Simulation summary

Formula & Symmetry & System & Method & Remark & Result & experiment \\
\hline
calcium lanthanum nickel silicide (CaLa3Ni2Si2) & P1, #1 & - & PBEsol & - & DOS near EF (about ±0.4 eV) 0.736 states/eV per atom & - \\
tantalum niobium molybdenum carbide (TaNb2MoC4) & P-1, #2 & C2/m order & v2-sregTM & - & DOS near EF (about ±0.4 eV) 0.367 states/eV per atom & - \\
intermetallic GaFe & Pm-3m, #221 & - & WC & - & DOS near EF (about ±0.4 eV) 1.103 states/eV per atom; spin polarisation of the electronic states near the Fermi level -57.64 %; largest local spin magnetic moment μ_spin 0.680 μ_B & - \\
intermetallic Hf4Ag3PdCu4 & Amm2, #38 & - & SOGGA & - & DOS near EF (about ±0.4 eV) 0.447 states/eV per atom & - \\
Hf3ZrSe3Te5 & P3m1, #156 & at 3 GPa & r2SCAN+D3(BJ) & - & DOS near EF (about ±0.4 eV) 0.212 states/eV per atom & - \\
MoTe2 & P21/m & +1.12% shear strain between [001] and [010] & rev-vdW-DF2 & - & DOS near EF (about ±0.4 eV) 0.377 states/eV per atom; strain energy 0.265 meV/atom; tangential stress 0.300 GPa & - \\
Mn2Ir5Rh5 & Pmmm & +4.5% shear strain between [010] and [100] & vdW-DF-C09 & - & DOS near EF (about ±0.4 eV) 1.050 states/eV per atom; spin polarisation of the electronic states near the Fermi level 22.12 %; largest local spin magnetic moment μ_spin 2.667 μ_B & - \\
intermetallic FeCo2Ni9 & P4/mmm, #123 & at 2 GPa & PBEsol & - & DOS near EF (about ±0.4 eV) 1.241 states/eV per atom; spin polarisation of the electronic states near the Fermi level -68.92 %; largest local spin magnetic moment μ_spin 2.747 μ_B; magnetocrystalline anisotropy energy (positive for an easy axis) -0.023 meV/atom; MAE per unit volume (positive for easy-axis anisotropy) -0.356 MJ/m³; orbital moment m_orb of the most strongly magnetic element 0.051 μ_B & - \\
NbSiC2 & P3m1 & - & TPSS & - & DOS near EF (about ±0.4 eV) 0.336 states/eV per atom & - \\
Al2In2NPAs2 & C2 & - & PBEsol & - & DOS near EF (about ±0.4 eV) 0.076 states/eV per atom; total-energy difference E − E(ordered Pmm2) -37.55 meV/atom & - \\
MnFeCo2Ge2 & Pmc21 & - & LDA & - & DOS near EF (about ±0.4 eV) 0.893 states/eV per atom; spin polarisation of the electronic states near the Fermi level -35.85 %; largest local spin magnetic moment μ_spin 2.905 μ_B & - \\
1T-titanium diselenide & P-3m1, #164 & at 4 GPa, started as P-3c1 & LDA & doubtful & DOS near EF (about ±0.4 eV) 0.342 states/eV per atom & - \\
intermetallic CoCu4Al7 & Cmm2, #35 & at 16 GPa & r2SCAN & - & DOS near EF (about ±0.4 eV) 0.344 states/eV per atom & - \\
calcium yttrium titanium oxide (Ca2Y3TiO8) & Cm, #8 & on the lattice of Ca2Y3LuO8 & TM & - & DOS near EF (about ±0.4 eV) 0.144 states/eV per atom & - \\
cobalt nickel boride (CoNiB) & Aem2, #39 & -1.5% biaxial strain in the (100) plane & PBEsol & - & DOS near EF (about ±0.4 eV) 0.960 states/eV per atom; spin polarisation of the electronic states near the Fermi level -25.64 %; largest local spin magnetic moment μ_spin 0.563 μ_B; strain energy 5.853 meV/atom; average in-plane normal stress (+ tensile, − compressive) -7.778 GPa & - \\
Cu4O3 & I41/amd & - & PBEsol & - & DOS near EF (about ±0.4 eV) 0.447 states/eV per atom; spin polarisation of the electronic states near the Fermi level 3.63 %; largest local spin magnetic moment μ_spin 0.244 μ_B & ordered moment 0.46 μB (single crystal, for Cu, single-crystal neutron diffraction) \\
La5Ag2Sn & I4/mcm & - & PBEsol & - & DOS near EF (about ±0.4 eV) 1.336 states/eV per atom; Hill-averaged shear modulus GH 16.05 GPa; modulus of elasticity (Hill average) 43.09 GPa; elastic tensor component C11 67.98 GPa; elastic tensor component C12 39.30 GPa; elastic tensor component C13 34.11 GPa & - \\
CoNiSi4 & Pmmn & +3% biaxial strain in the (100) plane & WC & - & DOS near EF (about ±0.4 eV) 0.220 states/eV per atom; average in-plane normal stress (+ tensile, − compressive) 8.286 GPa & - \\
intermetallic FePd3 & P4/mmm, #123 & - & HSE06 & - & DOS near EF (about ±0.4 eV) 0.582 states/eV per atom; spin polarisation of the electronic states near the Fermi level -17.96 %; largest local spin magnetic moment μ_spin 3.906 μ_B & FePd3 (ordered AuCu3 type, Pm-3m): ordered moment 2.73 μB (for Fe) \\
hafnium molybdenum vanadium oxide (HfMo2VO8) & C222, #21 & - & r2SCAN & not the ground state & DOS near EF (about ±0.4 eV) 0.454 states/eV per atom; spin polarisation of the electronic states near the Fermi level 95.38 %; largest local spin magnetic moment μ_spin 1.585 μ_B & - \\
iron palladium platinum telluride (Fe2PdPtTe8) & C2/m, #12 & - & r2SCAN & - & DOS near EF (about ±0.4 eV) 0.457 states/eV per atom; spin polarisation of the electronic states near the Fermi level -24.77 %; largest local spin magnetic moment μ_spin 1.404 μ_B & - \\
intermetallic Au3Ag4Cu2In3 & P3m1, #156 & - & HSE06 & - & DOS near EF (about ±0.4 eV) 0.229 states/eV per atom & - \\
Ru6Al4SiGe & C2/m, #12 & -1% uniaxial strain along [100] & r2SCAN & - & DOS near EF (about ±0.4 eV) 0.536 states/eV per atom; strain energy 1.405 meV/atom; longitudinal stress in uniaxial tension (+) or compression (−) -3.346 GPa & - \\
V3GeN2 & P6_3/mmc, #194 & on the lattice of Ti3GeN2 & SOGGA11 & - & DOS near EF (about ±0.4 eV) 1.021 states/eV per atom; spin polarisation of the electronic states near the Fermi level 0.12 %; largest local spin magnetic moment μ_spin 0.051 μ_B & - \\